We ran DFT-PBEsol on TaZr2CGe2 in P3m1 and found that its density is 7.636 g/cm³, its avg. NN distance rNN is 2.357 angstrom, its cell length a is 3.209 angstrom, its c-axis lattice parameter is 12.70 angstrom and its first-shell ⟨d⟩ at the Zr site is 2.080 angstrom.

When Ca2FeGe2O7 in P-421m is calculated with PBE+U, the net spin moment is 0.00 Bohr magnetons per atom.

When Pd is calculated with DFT-r2SCAN, the bulk modulus K is 186 GPa. Experiment gives it a bulk modulus of 190 GPa (powder, X-ray diffraction in a diamond anvil cell to 80 GPa).

When the thallium gallium aluminum antimonide TlGaAl2Sb4 in P-4m2 is calculated with DFT-r2SCAN (remark: doubtful: the gap is so narrow that the bands may be inverted), the average electron effective mass is 0.10 m0.

When ordered Cd0.75Mg0.25Se0.75Te0.25 in P3m1 is calculated with DFT-PBEsol, the bulk modulus K is 47 GPa.

We ran DFT-PBEsol on Zn4S3Se in P3m1 and found that its min. optical phonon freq. at Γ (imag. as negative) is 45.86 cm-1, its ε∞ (isotropic average) is 6.344 and its n_avg (long-wavelength limit, mean over directions) is 2.519.

When the magnesium copper arsenide Mg3Cu3As4 in P-43m is calculated with DFT-PBEsol, the bulk modulus K is 72 GPa.

When In4As3P in P-43m (+2.25% uniaxial strain along [001], other dimensions held) is calculated with DFT-PBEsol, the E_strained − E_unstrained is 3.298 meV/atom and the σ (uniaxial, tension positive) is 1.790 GPa.

We ran DFT-PBEsol on Ga3P2As in I-4m2 (on the lattice of In3P2As) (remark: doubtful) and found that its single-crystal elastic constant C44 is 35.29 GPa, its ν (Hill average) is -0.010, its vL (polycrystal) is 4.203 km s⁻¹, its polycrystalline shear wave velocity is 2.987 km s⁻¹ and its ΘD (elastic) is 324.0 K.

We ran DFT-PBEsol on MoVS4 in P-6m2 and found that its net spin moment is 0.08 Bohr magnetons per atom.

We ran DFT (LDA) on the gallium yttrium nitride GaY2N3 in P3m1 (remark: doubtful: it includes the strain energy of another functional's geometry) and found that its E_f is -1.55 eV/atom.

We ran optB86b-vdW on PbGeSe2 in P4mm (remark: doubtful: the gap is so narrow that the bands may be crossed or inverted) and found that its calculated smallest valence-to-conduction band gap at the same k-point is 0.661 eV.

When ordered InP0.25As0.5Sb0.25 in Pm (-3% uniaxial strain along [010]) is calculated with DFT (LDA), the E_strained − E_unstrained is 6.339 meV/atom and the σ (uniaxial, tension positive) is -2.401 GPa.

When BaFe2Se3 in Cmcm is calculated with DFT-PBEsol, the density of states within about 0.4 eV of the Fermi energy is 0.809 states/eV per atom.

When the cobalt vanadium oxide CoVO4 in Cmmm (+2% biaxial strain in the (100) plane) is calculated with DFT (LDA), the density of states within about 0.2 eV of the Fermi energy is 0.584 states/eV per atom.

We ran DFT-PBE on intermetallic Na2Pt in P63/mmc and found that its cell length a is 4.940 angstrom, its c-axis lattice parameter is 6.134 angstrom, its density is 6.176 g/cm³, its avg. NN distance rNN is 2.924 angstrom, its shortest bond length from Pt to its first coordination sphere is 2.852 angstrom and its longest Pt bond length in the first coordination shell is 3.238 angstrom.

We ran Stillinger-Weber (force field) on the cadmium sulfide CdS in P63mc (on the lattice of CdSe) (remark: without LO-TO splitting) and found that its top zone-centre optical mode is 349 cm-1. In experiments on CdS (F-43m), the highest zone-centre phonon is 246 cm⁻¹ (film, 4.1 nm, 100 K, in situ resonant Raman).

We ran DFT-PBEsol on intermetallic MnCoNi2 in Pmmm (-0.8% biaxial strain in the (001) plane) (remark: not the ground state) and found that its cell volume per atom is 10.7 Å³/atom.

When In2BN2As in Imm2 is calculated with DFT-PBE, the density of states within about 0.2 eV of the Fermi energy is 0.022 states/eV per atom.

When In4Al3GaO12 in R3 is calculated with HSE06@PBE, the calculated smallest valence-to-conduction band gap at the same k-point is 3.707 eV.

We ran PET-OMat-S (machine-learned potential) on Ga5YN6 in Cm and found that its cell volume per atom is 12.8 Å³/atom.

When the strontium ruthenium niobium oxide Sr2RuNbO6 in I4/m (-1% biaxial strain in the (001) plane) is calculated with MACE-MPA-0 (machine-learned potential), the cell volume per atom is 12.9 Å³/atom.

When natrite (Na2CO3) is calculated with revPBE+D3, the cell volume per atom is 12.1 Å³/atom. When Na2CO3 (C2/m) is measured, the volume is 11.52 Å³/atom (diffraction).

We ran PET-MAD-S 1.6 (machine-learned potential) on the zinc lead phosphide Zn2PbP2 in P-4m2 and found that its single-crystal elastic constant C44 is 0.59 GPa.